| crystal | space group | case | theory | remark | result | expt. |
|---|---|---|---|---|---|---|
| CoBaF6 | R-3m | (11-20) surface plane, t_film = 3.6 Å | r2SCAN | - | net spin moment 0.62 μ_B/atom | - |
| SrAgZn2In | Imm2 | - | r2SCAN | - | density of states N(E) averaged over approximately E_F ± 0.2 eV 0.489 states/eV per atom | - |
| HfTi2Al4 | I4/mmm | - | HSE06 | - | theoretical electronic band gap 0.00 eV | - |
| lithia (Li2O) | Pnma | (001) surface plane, t_film = 11.7 Å | HSE12s | - | VBM depth below vacuum 4.93 eV | - |
| CrCuBaAs2 | I-4m2 | (100) surface plane, t_film = 6.1 Å | HSE06 | - | theoretical electronic band gap 0.00 eV | - |
| ordered HfNbSe1.5S0.5Te2 | P1 | - | vdW-DF3-opt1 | doubtful: the average over energy may be far from the value at the Fermi level itself, and can even change the other way | density of states N(E) averaged over approximately E_F ± 0.4 eV 0.507 states/eV per atom | - |
| Al2InAs3 | Pmn21 | (100) surface plane, t_film = 4.1 Å | HSE06 | - | theoretical E_g^dir 2.575 eV | - |
| ZrYP2 | R-3m | (10-10) surface plane, t_film = 8.8 Å | rev-vdW-DF2 | - | density of states N(E) averaged over approximately E_F ± 0.2 eV 0.512 states/eV per atom | - |
| Rb3WO3F3 | R3 | P substituting for O, 1 in 9 | PBEsol | - | substitution energy 5.65 eV | - |
| Nb5Se4 | I4/m | Pt replacing Nb (12-fold site), dopant: Pt, 10% | HISS | - | density of states N(E) averaged over approximately E_F ± 0.4 eV 0.352 states/eV per atom | - |
| Au3Pd22Cu2Y9 | P1 | pair in the far arrangement | PBEsol | - | density of states N(E) averaged over approximately E_F ± 0.4 eV 0.451 states/eV per atom; pair interaction energy (negative = attractive) 0.040 eV | - |
| SrMgHfPt2 | I-4m2 | - | HSE06 | - | density of states N(E) averaged over approximately E_F ± 0.4 eV 0.502 states/eV per atom | - |
| Pb3CuMn2Sc3 | Amm2 | - | N12 | doubtful: it includes the strain energy of another functional's geometry | excess enthalpy over a mechanical mixture of P-62m ScCuPb and P-62m ScMnPb 32.61 meV per atom | - |
| Bi3Ga3Y10 | P-62m | Sc replacing Y (next to 3 Bi, 2 Ga and 10 Y), sublattice concentration 1/20 | r2SCAN | - | density of states N(E) averaged over approximately E_F ± 0.4 eV 0.632 states/eV per atom | - |
| FeMn3 | P63/mmc | (10-11) surface plane, t_film = 11.5 Å | optB86b-vdW | doubtful: it includes the strain energy of another functional's geometry | surface energy γ 3.73 J/m² | - |
| Mg3Rh2Zn4 | C2/m | (100) surface, 8.3 Å film | HSE12s | - | density of states N(E) averaged over approximately E_F ± 0.2 eV 0.280 states/eV per atom | - |
| strontium titanium oxide (SrTiO3) | R-3c | neutral vacant Ti site, supercell of 40 atoms | B3LYP | - | theoretical width of the largest electronic gap close to E_F 1.707 eV; theoretical energy gap between occupied and unoccupied states 0.000 eV; largest atomic spin magnetic moment 0.476 μB | undoped SrTiO3 (Pm-3m): band gap = 3.1 eV (powder, diffuse reflectance) |
| CdSe | Fm-3m | Ag substituting for Cd, 1 in 16 | PBEsol | - | substitution energy 1.17 eV | - |
| Pt3Co | R-3m | (11-20) surface plane, t_film = 8.2 Å | SOGGA | - | E_vac − E_F 5.07 eV | - |
| Ti3GaC | Cmmm | neutral Ti-on-Ga antisite, 30-atom cell | HSE06 | - | density of states N(E) averaged over approximately E_F ± 0.4 eV 0.468 states/eV per atom | - |
| ZrW2O8 | P-3m1 | sheet, 1 layer | r2SCAN+D3(BJ) | - | electron affinity (EA) 5.20 eV | - |
| BiAg4Sb | F-43m | neutral N interstitial defect, supercell of 24 atoms | r2SCAN | - | largest host-atom relaxation distance 0.730 Å | - |
| Nb3As2P | Imm2 | (010) surface plane, t_film = 15.2 Å | vdW-DF-cx | - | E_vac − E_F 4.43 eV | - |
| pyrite-type palladium pernitride | - | Cd replacing Pd, dopant: Cd, 12.5% | r2SCAN | - | unit-cell parameter a 5.062 Å; ⟨d_NN⟩ (dopant site, 6-fold coordination) 2.319 Å | - |